{"compound": "GeSi3C3Sn", "space_group": "Cm", "method": "r2SCAN", "lattice constant a [Å]": 12.72, "lattice constant b [Å]": 3.356, "lattice constant c [Å]": 5.923}
{"compound": "zinc-blende SiGe(110) surface", "system": "H-passivated thin film, t = 6.0 Å", "method": "HSE06@PBE", "ionization energy [eV]": 5.08}
{"compound": "L10 PdAu(110) surface", "space_group": "P4/mmm", "system": "thickness t = 10.0 Å", "method": "PBEsol", "remark": "doubtful", "density of states within about 0.2 eV of the Fermi level [states/eV per atom]": 0.868}
{"compound": "NaIO2F2", "space_group": "Cmcm", "system": "mercury replacing sodium, substitution level 1/4", "method": "WC", "remark": "doubtful", "net spin moment of the cell [μB]": 1}
{"compound": "ZrTiGe2Si2", "space_group": "C2", "system": "(100) surface, 4.4 Å film", "method": "r2SCAN", "mean distance to the nearest neighbour [Å]": 2.500, "distance between the film's outermost nuclei [Å]": 2.840, "shortest distance between two atoms [Å]": 2.402}
{"compound": "FeAl", "space_group": "Pm-3m", "method": "PBEsol", "density of states within about 0.4 eV of the Fermi level [states/eV per atom]": 1.103, "spin polarisation near the Fermi level [%]": -63.90, "largest spin moment on one atom [μB]": 0.737, "observed": "ordered moment 0 μB (for Fe)"}
{"compound": "Ag", "system": "(0001) thin film, thickness of about 10 Å, with substitution of the outermost Ag by In", "method": "PBEsol", "remark": "doubtful", "density of states within about 0.2 eV of the Fermi level [states/eV per atom]": 0.380}
{"compound": "Y5Ru2", "space_group": "C2/c", "system": "(001) surface, 7.1 Å film", "method": "PBEsol", "density of states within about 0.2 eV of the Fermi level [states/eV per atom]": 0.846}